We ran GGA-PBEsol on TaNiAs (space group P6<sub>3</sub>/mmc, No. 194) (remark: without LO-TO splitting) and found that its highest zone-center phonon frequency is 363 cm⁻¹.

We ran r²SCAN on Be<sub>3</sub>Mg<sub>5</sub>S<sub>6</sub>Se<sub>2</sub> (space group P3m1, No. 156) (remark: without LO-TO splitting) and found that its highest zone-center phonon frequency is 625 cm⁻¹.

When ordered Mg<sub>0.25</sub>Zn<sub>0.75</sub>Te (space group P-43m, No. 215) is calculated with GGA-PBEsol (remark: without LO-TO splitting), the highest zone-center phonon frequency is 266 cm⁻¹.

When ordered Mg<sub>0.25</sub>Cd<sub>0.75</sub>Se (space group C2/m, No. 12) is calculated with r²SCAN (remark: without LO-TO splitting), the highest zone-center phonon frequency is 220 cm⁻¹.

We ran HSE on PdNiSn4 (space group P4/mmm) (at 2 GPa) (remark: without LO-TO splitting) and found that its highest zone-center phonon frequency is 181 cm⁻¹.

When K<sub>2</sub>CdSnS<sub>4</sub> (space group C2, No. 5) is calculated with r²SCAN (remark: without LO-TO splitting), the highest zone-center phonon frequency is 351 cm⁻¹.

When In<sub>2</sub>O<sub>3</sub> (space group P6<sub>3</sub>/mmc, No. 194) (at 4 GPa) is calculated with GGA-PBEsol (remark: without LO-TO splitting), the highest zone-center phonon frequency is 621 cm⁻¹. In experiments on In2O3 (cubic bixbyite, Ia-3) at ambient pressure, the highest zone-centre phonon is 636.2 cm⁻¹ (single crystal, 10 K, Raman spectroscopy).

We ran GGA-PBEsol on KBaTi2O6 (space group Pmm2) (remark: without LO-TO splitting) and found that its highest zone-center phonon frequency is 613 cm⁻¹.

When Mg<sub>5</sub>PdSn (space group P4/mmm, No. 123) is calculated with GGA-PBEsol (remark: without LO-TO splitting), the highest zone-center phonon frequency is 292 cm⁻¹.

We ran PET-OMAD-S (machine-learned potential) on ScZrN<sub>2</sub> (space group P4/mmm, No. 123) (-1.5% uniaxial strain along [110]) (remark: without LO-TO splitting) and found that its highest zone-center phonon frequency is 571 cm⁻¹.

When Ag3NbSeTe3 (space group R3m) is calculated with r²SCAN (remark: without LO-TO splitting), the highest zone-center phonon frequency is 280 cm⁻¹.

We ran GGA-PBEsol on K2LiNbO4 (space group I-4) (remark: without LO-TO splitting) and found that its highest zone-center phonon frequency is 810 cm⁻¹.

We ran r²SCAN on B<sub>2</sub>NP (space group R3m, No. 160) (remark: without LO-TO splitting) and found that its highest zone-center phonon frequency is 988 cm⁻¹.

We ran PET-MAD-S 1.6 (machine-learned potential) on CaZnF<sub>5</sub> (space group C2/c, No. 15) (on the lattice of SrZnF5) (remark: without LO-TO splitting) and found that its highest zone-center phonon frequency is 491 cm⁻¹.

When NbTiSi (space group I4/mmm, No. 139) (on the lattice of HfTiSi) is calculated with GGA-PBEsol (remark: without LO-TO splitting), the highest zone-center phonon frequency is 357 cm⁻¹.

When AgAlS2 (space group P42/m) is calculated with HSE (remark: without LO-TO splitting), the highest zone-center phonon frequency is 521 cm⁻¹.

When Sr<sub>6</sub>SnPbNF (space group F-43m, No. 216) (on the lattice of Ca6SnPbNF) is calculated with r²SCAN (remark: without LO-TO splitting), the highest zone-center phonon frequency is 468 cm⁻¹.

When trirutile MgBi<sub>2</sub>O<sub>6</sub> is calculated with GGA-PBEsol (remark: without LO-TO splitting), the highest zone-center phonon frequency is 643 cm⁻¹.

We ran DFT-LDA on ordered Sn<sub>0.75</sub>Ge<sub>0.25</sub>Se (space group Pm, No. 6) (remark: without LO-TO splitting) and found that its highest zone-center phonon frequency is 202 cm⁻¹.

When TaMoIr<sub>2</sub> (space group I-4m2, No. 119) (on the lattice of TaFeIr2) is calculated with MACE-MPA-0 (machine-learned potential) (remark: without LO-TO splitting), the highest zone-center phonon frequency is 207 cm⁻¹.

When Hf3V2In (space group Cmmm) is calculated with HISS (remark: without LO-TO splitting), the highest zone-center phonon frequency is 231 cm⁻¹.

When Cd3Zn2S3Se2 (space group R3m) is calculated with PET-OMat-S (machine-learned potential) (remark: without LO-TO splitting), the highest zone-center phonon frequency is 309 cm⁻¹.

When Sr2MnSeO6 (space group I4/m) (on the lattice of Sr2MnTeO6) is calculated with r²SCAN (remark: without LO-TO splitting), the highest zone-center phonon frequency is 511 cm⁻¹.

We ran GGA-PBEsol on tetragonal BaPbO<sub>3</sub> (space group I4/mcm, No. 140) (+2% biaxial strain in the (100) plane, other dimensions held) (remark: without LO-TO splitting) and found that its highest zone-center phonon frequency is 549 cm⁻¹.

We ran PET-OMat-S (machine-learned potential) on ZnIn<sub>6</sub>SnN<sub>8</sub> (space group P-42m, No. 111) (remark: without LO-TO splitting) and found that its highest zone-center phonon frequency is 593 cm⁻¹.

When TiPdAl<sub>5</sub> (space group P4/mmm, No. 123) is calculated with SevenNet-0 (machine-learned potential) (remark: without LO-TO splitting), the highest zone-center phonon frequency is 289 cm⁻¹.

When BaZnO<sub>2</sub> (space group Cmcm, No. 63) (at 8 GPa) is calculated with B3LYP (remark: doubtful: differences from other cells or methods may come from unequal k-meshes, smearings or other settings; without LO-TO splitting), the highest zone-center phonon frequency is 681 cm⁻¹.

When Ba<sub>3</sub>PtO<sub>4</sub> (space group I4/mmm, No. 139) (+1% biaxial strain in the (001) plane, other dimensions held) is calculated with BEEF-vdW (remark: without LO-TO splitting), the highest zone-center phonon frequency is 555 cm⁻¹.

When HfTiN (space group P4/nmm, No. 129) is calculated with HSE (remark: without LO-TO splitting), the highest zone-center phonon frequency is 528 cm⁻¹.

We ran r²SCAN on AuAg (space group Pmmn, No. 59) (remark: without LO-TO splitting) and found that its highest zone-center phonon frequency is 156 cm⁻¹.

We ran CHGNet 0.3.0+D3(BJ) (machine-learned potential) on Ca2CdSO6 (space group R-3, rhombohedral) (remark: without LO-TO splitting) and found that its highest zone-center phonon frequency is 712 cm⁻¹.

We ran rev-vdW-DF2 on TeSbBr (space group P3m1, No. 156) (on the lattice of TeAsBr) (remark: without LO-TO splitting) and found that its highest zone-center phonon frequency is 211 cm⁻¹.